beta-Sn (I41/amd) by GGA-PBEsol (remark: without LO-TO splitting) => ω_max(Γ) 132 1/cm; vs measured: highest zone-centre phonon = 132.5 cm⁻¹ (β-Sn, Γ5 mode, neutron scattering)
monoclinic CuV4O11 (Cm, monoclinic) by PBE+U => largest atomic spin magnetic moment 0.580 μB
trigonal CoAgCu2Al6 (P3m1, trigonal), +0.8% uniaxial strain parallel to [0001] by GGA-PBEsol (remark: doubtful) => E_strain 0.758 meV per atom
monoclinic CHf2O6 (C2, monoclinic) by revPBE => V/N 14.2 Å³ per atom
cubic Pd3Li (Pm-3m, cubic), in the unit cell of Pd3Sn by GGA-PBEsol => calculated band-gap energy 0.00 eV
beta-indium monoselenide, ε_biax = +1.5% in the (0001) plane by PBE+D3(BJ) => strain perpendicular to the (0001) plane -1.040 %
cubic vanadium (Im-3m, cubic), at 1.5 GPa by r2SCAN meta-GGA => V/N 13.2 Å³ per atom; vs measured: V (Im-3m) at ambient pressure: volume = 13.86 Å³/atom (diffraction)
Sn2S3Se, two-dimensional (2D) nanosheet, uniaxial ε = +1.5% along the shortest lattice translation by MACE-MPA-0 (machine-learned potential) => E_strain 1.607 meV per atom, σ2D (uniaxial, tensile positive) 0.833 N/m
InGa5N6 (P3m1) by r2SCAN meta-GGA => V/N 12.1 Å³ per atom
alpha-cesium chloride (Pm-3m, cubic), under biaxial strain of +1% in the (111) plane, other dimensions fixed by GGA-PBEsol (remark: without LO-TO splitting) => ω_max(Γ) 91 1/cm; vs measured: CsCl (Pm-3m): highest zone-centre phonon = 101 cm⁻¹ (film, far-infrared transmission)
α-cadmium sulfate by HSE06@PBE => calculated band-gap energy 5.19 eV
rhombohedral TiW (R-3m, rhombohedral) by r2SCAN meta-GGA => V/N 16.5 Å³ per atom